{"formula": "3C-aluminium nitride", "xc": "r2SCAN+rVV10", "mean atomic volume [Å³ per atom]": 10.4, "expt.": "AlN (P63mc): volume 10.43 Å³/atom (diffraction)"}
{"formula": "lanthanum oxysulphate (La2O2(SO4))", "sg": "C2/c", "xc": "rev-vdW-DF2", "E_form [eV/atom]": -2.86}
{"formula": "KSb", "sg": "P21/c", "case": "based on the r²SCAN-rVV10 crystal structure", "xc": "G0W0 and the Wannier-Mott model, for the lowest exciton, which may be dark or indirect", "remark": "with the binding by the Wannier–Mott model", "theoretical optical band gap energy [eV]": 1.46, "expt.": "band gap 0.9 eV"}
{"formula": "zvyagintsevite (Pd3Pb)", "case": "r2SCAN-optimized structure", "xc": "RPA", "atomisation energy per atom [eV/atom]": 3.79}
{"formula": "cubic perovskite thallium manganese trichloride", "xc": "vdW-DF3-opt2", "lattice constant a [Å]": 4.952, "expt.": "a = 5.004 Å (G0, cubic perovskite, 300 K)"}
{"formula": "plumbous fluoride (PbF2)", "sg": "Fm-3m", "case": "r2SCAN-optimized structure", "xc": "r2SCAN with independent particles and G0W0's gap, at long wavelengths", "refractive index": 1.73, "optical birefringence": 0.000, "expt.": "refractive index 1.7649 (cubic, single crystal, at 600 nm)"}
{"formula": "hcp Gd", "sg": "P63/mmc", "xc": "vdW-DF3-opt2", "mean atomic volume [Å³ per atom]": 31.4, "expt.": "volume 33.05 Å³/atom (106 K, diffraction)"}
{"formula": "CsGdCdSe3", "sg": "Cmcm", "xc": "optB88-vdW", "remark": "in its own antiferromagnetic order", "magnetic moment [Bohr magnetons per atom]": 0.00}